DFT results

| Crystal | Space group | Case | Method | V/N [Å³ per atom] | measured |
|---|---|---|---|---|---|
| trirutile-type MgBi2O6 | - | - | SOGGA | 12.8 | - |
| Ba2SnO2S2 | P21/m, monoclinic | - | MACE-MPA-0 (machine-learned potential) | 24.6 | - |
| Mg2MoO5 | Cmcm, orthorhombic | P = 5 GPa | r2SCAN | 11.4 | - |
| TiAl3-type TaPd3 | - | P = 10 GPa | r2SCAN | 14.7 | TaPd3 (I4/mmm) at ambient pressure: volume = 15.01 Å³/atom (diffraction) |
| MoNb5Co4Ni2 | Imm2, orthorhombic | - | PBEsol | 13.7 | - |
| Ta2TiSi3C6 | P3m1, trigonal | - | HSE06 | 12.0 | - |
| BaMgCu | P4/nmm, tetragonal | - | PET-OMAD-S (machine-learned potential) | 29.9 | - |
| ordered SrRhGe0.5Si0.5 | P4mm, tetragonal | -3% (001) biaxial strain | PBEsol | 23.4 | - |
| BiHf5N4 | C2/m, monoclinic | - | PBEsol | 15.7 | - |
| ordered Ga0.5Al0.5P0.25Sb0.75 | P1, triclinic | ordered, space group P1, 42% unlike pairs | PET-OMAD-S+D3(BJ) (machine-learned potential) | 25.5 | - |
| Hf2TaGe6 | C222 | - | r2SCAN | 17.0 | - |
| rhombohedral S | - | P = 1.5 GPa | rev-vdW-DF2 | 20.8 | S (R-3) at ambient pressure: volume = 24.10 Å³/atom (diffraction) |
| Li2MgNi3H9 | P-3m1, trigonal | +3% (0001) biaxial strain | PBEsol | 7.1 | - |
| WMo2S2Te4 | P3m1, trigonal | +1% uniaxial strain parallel to [11-20] | vdW-DF2 | 26.7 | - |
| Au12Zn3Cu | Im-3m, cubic | -2.4% (001) biaxial strain | PET-OMAD-S (machine-learned potential) | 15.8 | - |
| Ta2MoCrN4 | P-6m2 | - | r2SCAN | 9.9 | - |
| SrCu2O2 | I41/amd, tetragonal | - | MACE-MPA-0 (machine-learned potential) | 15.1 | - |
| MoPd2Cu | I4/mmm | - | EAM (force field) | 14.8 | - |
| In3Al4P4As3 | R3m, rhombohedral | P = 1.5 GPa | PET-MAD-S 1.6 (machine-learned potential) | 23.2 | - |
| LaY3Ag2 | P4/mmm, tetragonal | +1.2% uniaxial strain parallel to [110] | PBEsol+SOC | 26.4 | - |
| ordered Cd0.75Hg0.25S0.75Te0.25 | P3m1, trigonal | P = 4 GPa | PET-OMat-S+D3(BJ) (machine-learned potential) | 25.8 | - |
| ordered Hg0.5Zn0.5Se0.75Te0.25 | C2, monoclinic | - | PBEsol | 26.8 | - |
| Pd2CoSn4 | C2/m, monoclinic | -3% (001) biaxial strain | PBEsol | 18.8 | - |
| SbBSe | R-3m | +3% biaxial strain in the (0001) plane | rVV10 | 20.7 | - |
| Ga2Te2ClBr | P1 | Cm order | r²SCAN+D3(BJ) | 32.0 | - |
| Pd2AsTe3 | P-3m1 | - | r2SCAN | 23.5 | - |
| Ti6Ge2Ta | P-62m, hexagonal | - | WC | 16.6 | - |
| Zn6SSe2Te3 | Pmm2 | - | Stillinger-Weber (force field) | 25.2 | - |
| RePt3 | P63/mmc, hexagonal | - | PBEsol | 14.9 | - |
| Cs2LiVI6 | P-3m1, trigonal | - | PBEsol | 37.2 | - |
| PbZrO3 | R-3 | +0.5% uniaxial strain along [0001] | SevenNet-0 (machine-learned potential) | 18.3 | unstrained PbZrO3 (Pbam): volume = 14.27 Å³/atom (100 K, diffraction) |
| hexagonal diamond (C) | - | - | PBEsol | 5.6 | volume = 5.56 Å³/atom (diffraction) |